Mg5ZnO6 in P-3m1 by DFT (PBE) => effective mass of electrons 0.42 m_e
NbCd in Pmma, #51, +1% biaxial strain in the (001) plane, other dimensions held by r2SCAN meta-GGA => DOS within ~0.2 eV of EF 0.730 states/eV per atom, average Fermi velocity 4.045 10⁵ m/s, elastic strain energy 2.907 meV per atom, mean in-plane stress σ∥ (positive = tensile) 2.975 GPa
NbRu₂IrO₈ in Imm2, #44 by r2SCAN+D3(BJ)-ATM => DOS within ~0.4 eV of EF 0.460 states/eV per atom
B₂AlP₃ in P3m1, #156 by SCAN (remark: doubtful: it includes the strain energy of another functional's geometry) => heat of formation -0.31 eV atom⁻¹
In₂Ga₃Al₃N₈ in Pm, #6, -0.5% biaxial strain in the (100) plane by PBE0@PBE => theoretical lowest direct bandgap 3.333 eV
Y3In5N8 in Cmm2, -1.2% biaxial strain in the (001) plane by DFT (PBE) (remark: doubtful) => hole eff. mass (directional harmonic avg.) 0.602 m_e
PdCoGe₂ in Pmm2, #25 by MACE-MPA-0 (machine-learned potential) (remark: without LO-TO splitting) => ω_max(Γ) 216 cm^-1
CdZnTe₂ in R3m, #160 by DFT (PBE) => ρ 5.526 g cm⁻³, mean NN distance 2.719 Å, a 4.506 Å, c 22.20 Å, average of the 4 shortest interatomic distances from the Te site 2.766 Å
HgCd₃S₃Se in P3m1, #156 by MACE-MPA-0 (machine-learned potential) => bulk modulus B 47 GPa
beta-Co, no spin by DFT (PBE) => DOS within ~0.4 eV of EF 2.127 states/eV per atom
rutile GeO₂, +1.2% biaxial strain in the (001) plane by DFT (PBEsol) => mean atomic volume 9.6 Å3/atom [experimental value: unstrained GeO2 (P42/mnm): volume 9.26 Å³/atom (diffraction)]
IrAgCuIn in Pmmm by r2SCAN meta-GGA => DOS within ~0.2 eV of EF 0.257 states/eV per atom, average Fermi velocity 7.205 10⁵ m/s